Simulation summary

La2ONAt (C2/m, No. 12) / r²SCAN+rVV10 / ΔEf: -2.44 eV/atom
Ca2Ge2Sb (P4/mbm) / r²SCAN+rVV10 / ΔEf: -0.68 eV/atom
Tl2GaNp3O12 (C2/m, No. 12) / r2SCAN meta-GGA / ΔEf: -2.40 eV/atom
Li2CoCrO4 (P2/m, No. 10) / r²SCAN+U / ΔEf: -2.04 eV/atom
RaSnF4 (P4/nmm, No. 129) / r²SCAN+rVV10 / ΔEf: -3.35 eV/atom
Ba6PtAu2O (P21/c, No. 14) / r2SCAN meta-GGA / ΔEf: -1.04 eV/atom
ZrTaOs (Imma, No. 74) / r2SCAN meta-GGA / ΔEf: -0.45 eV/atom
Li2CdSiO4 (Pnma, No. 62) / r2SCAN meta-GGA / ΔEf: -2.39 eV/atom
Y2Ni3RhGa4 (P-4m2) / r2SCAN meta-GGA / ΔEf: -0.68 eV/atom
Ba2AgInO4 (P4/mmm) / r2SCAN meta-GGA / ΔEf: -2.06 eV/atom
Sr3SF3 (R-3, No. 148) / r2SCAN meta-GGA / ΔEf: -3.37 eV/atom
Sc3Mg3PdGe2 (P-62m, No. 189) / r2SCAN meta-GGA / ΔEf: -0.72 eV/atom
PmPuO4 (R-3m, No. 166) / r²SCAN+U / ΔEf: -3.48 eV/atom
Cs3AuF8 (P63mc, No. 186) / r2SCAN meta-GGA / ΔEf: -2.07 eV/atom
La2Ag3Zn2 (Cmcm, No. 63) / r2SCAN meta-GGA / ΔEf: -0.27 eV/atom
C4H9NO3 (P212121, No. 19) / r²SCAN+rVV10 / ΔEf: -0.55 eV/atom; vs experiment: formation enthalpy = -776.3 kJ/mol, or -0.4733 eV/atom